Computed values

Compound; Space group; Case; lab value; Theory; Remark; Result
Hg3Cd2ZnP12; C222_1; -; -; r2SCAN+rVV10 with the gap of HSE06, with independent particles; -; "film's extinction coefficient k at 365 nm 2.20; film's refractive index n at 365 nm 3.89"
thallium(I) oxide; P6_3mc; -; -; HSE; -; calculated band gap 1.15 eV
Sn2Sb2Te2Se3; P-3m1; -; -; r²SCAN; -; "shear modulus 18 GPa; Young's modulus 44 GPa"
Ag4AsPSe6; Cm; (010)-oriented surface; -; r²SCAN; -; ionization potential 5.51 eV
tungsten diselenide; P6_3mc; -; WSe2 (P63/mmc): formation enthalpy = -190 kJ/mol, or -0.64 eV per atom (at 298 K); r2SCAN+rVV10; -; formation energy -0.61 eV/atom
InMo3Tc3Se8; R3; -; -; r2SCAN+rVV10; -; "density 7.06 g/cm³; energy above competing phases 12 meV/atom; cohesive energy 4.77 eV/atom"
CaLa2Th(BO3)4; P-1; -; -; r²SCAN; -; magnetic moment 0.00 μB/atom
Sr14Ge11N6; Pmmn; (010)-oriented surface; -; r2SCAN+rVV10; -; work function 3.15 eV
MnFe6Ge2; P-3m1; (20-21)-oriented surface; -; r²SCAN; -; surface energy 2.01 J/m2
Rb6PtGe2O2S6; P-1; -; -; rev-vdW-DF2; -; volume 26.4 Å³/atom
tungsten sulfoselenide; P-3m1; -; WSeS (P3m1): optical gap = 1.89 eV (film, 1 layer, 4 K, reflectance contrast and photoluminescence); HSE; -; calculated band gap 1.18 eV
KZnAlS3; Cc; -; -; r²SCAN; without LO-TO splitting; highest zone-center phonon 477 cm-1
SnReO3; R-3; -; -; r2SCAN+rVV10; -; magnetic moment 0.00 μB/atom
TmHO; F-43m; temperature: 300; -; r²SCAN; -; "lattice thermal conductivity in its best direction at 300 K by the Boltzmann equation in r2SCAN 37.02 W/(m K); mean lattice thermal conductivity with one isotope of each element at 300 K by the Boltzmann equation in r2SCAN 37.04 W/(m K); share of the heat-carrying phonons' scattering that is by four-phonon collisions at 300 K by the Boltzmann equation in r2SCAN 7.5 %; free path beyond which half of the heat is carried at 300 K by the Boltzmann equation in r2SCAN 99.2 nm; lattice thermal conductivity along a at 300 K by the Boltzmann equation in r2SCAN 37.02 W/(m K); lattice thermal conductivity along b at 300 K by the Boltzmann equation in r2SCAN 37.02 W/(m K)"
ScIrO3; R3c; -; -; r²SCAN; -; "density 8.42 g/cm³; cohesive energy 6.14 eV/atom"
Li5Cu3Ti3GeO12; P-1; -; -; r2SCAN+U, of the electrons alone, at long wavelengths; -; "refractive index 2.235; birefringence 0.244"
boron monosulfide; I4/m; -; -; r²SCAN; -; "density 2.61 g/cm³; energy above competing phases 44 meV/atom; cohesive energy 4.98 eV/atom"
CaAg6Mg2Ge4O12; C2/m; -; -; r²SCAN; -; "least plasma energy over polarisations 0.01 eV; ratio of the second-greatest to the greatest of the three principal plasma energies 1; share of sunlight that a flat surface absorbs 53 %; transmittance of daylight through a film 10 nm thick 97 %; plasmonic quality −ε1/ε2 at 633 nm 0.00; reflectance at 633 nm 53 %"
γ-indium(III) selenide; -; -; -; AMSET without the carriers' screening of phonons (r2SCAN's bands fitted to HSE06's, with spin-orbit coupling); -; "share of polar phonons in the pure crystal's scattering of electrons at 600 K 98 %; ratio of the best axis's peak power factor with electrons at 600 K by AMSET to the worst axis's at that doping 1.0; peak power factor with electrons at 600 K by AMSET along the best axis 4.2 μW/(cm K²); conductivity with 10¹⁹ electrons per cm³ at 600 K by AMSET 113 S/cm; mobility with 10¹⁹ electrons per cm³ at 600 K by AMSET 71 cm²/(V s)"
guyanaite (chromium oxyhydroxide); Pmn2_1; -; CrO(OH) (R-3m): refractive index = 1.975 (at 589 nm, least principal value); HSE06, on the structure from r2SCAN+U, of the electrons alone, at long wavelengths; -; "birefringence 0.013; refractive index 2.118"
Zr4RhN2; I4/mmm; spin-orbit: if heavy; -; anisotropic Eliashberg theory in r2SCAN; -; superconducting temperature by anisotropic Eliashberg theory in r2SCAN, with any correction for spin-orbit coupling 8.7 K
NiPtAl2Si2; P-4m2; -; -; r²SCAN; -; "least plasma energy over polarisations 5.28 eV; ratio of the second-greatest to the greatest of the three principal plasma energies 1; share of sunlight that a flat surface absorbs 38 %; transmittance of daylight through a film 10 nm thick 65 %; plasmonic quality −ε1/ε2 at 800 nm 2.34; reflectance at 800 nm 83 %"
delta-MoN; P63mc; (20-21) surface; -; r²SCAN; -; surface energy 2.43 J/m2
Ba2MgO3; C2/c; -; -; Boltzmann equation in r2SCAN; -; "share of the lattice thermal conductivity that is tunnelling between modes at 300 K by the Boltzmann equation in r2SCAN 22.32 %; ratio of the best direction's lattice thermal conductivity to the worst's at 300 K by the Boltzmann equation in r2SCAN 1.23; lattice thermal conductivity in its worst direction at 300 K by the Boltzmann equation in r2SCAN 1.79 W/(m K); mean width of the phonons, as a share of their frequency, at 300 K by the Boltzmann equation in r2SCAN 3.77 %; mean lattice thermal conductivity in r2SCAN at 300 K 2.06 W/(m K)"